DFT results

Formula	Symmetry	System	Functional	Volume [Å³ per atom]	experimental value
Sb2 Se2 Te1	R-3m, No. 166	[0001] axis strained uniaxially by +1%	r2SCAN+D3(BJ)	29.0	unstrained Sb2 Se2 Te1 (R3m): volume 28.79 Å³/atom (diffraction)
Ga1 Li3 N2	Ia-3, No. 206	biaxially strained by -3% in the (110) plane	PET-OMat-S (machine-learned potential)	8.9	unstrained Ga1 Li3 N2 (Ia-3): volume 9.20 Å³/atom (diffraction)
Ge4Si7C	P3m1	-1.5% biaxial strain in the (0001) plane	DFT (LDA)	18.4	-
Hf1 S5 Te1 Zr2	P1, No. 1	biaxially strained by -1% in the (001) plane	rev-vdW-DF2	23.7	-
Ca2 Ge1 Si1 Sr2	P-4m2, No. 115	P = 3 GPa	DFT-PBEsol	30.5	-
Al1 C1 O1 Y1	R-3m, No. 166	-	DFT-PBEsol	13.2	-
NbOI2	C2/m	-	MACE-MPA-0+D3(BJ) (machine-learned potential)	27.6	-
Co1 V3	Pm-3n, No. 223	[001] axis strained uniaxially by -3%	r2SCAN+rVV10	12.0	-
C5H5I3GaN	P21/c, No. 14	-	HSE06+D3(BJ)	18.5	-
C3 I3 N3	R-3c, No. 167	P = 1.5 GPa	HSE06+D3	20.6	-
Ba5 O14 Sr1 Ti4	Amm2, No. 38	[001] axis strained uniaxially by -0.5%	DFT-PBEsol	13.8	-
Al1 Cr2 O6 Y1	R3, No. 146	-	r2SCAN+rVV10	10.3	-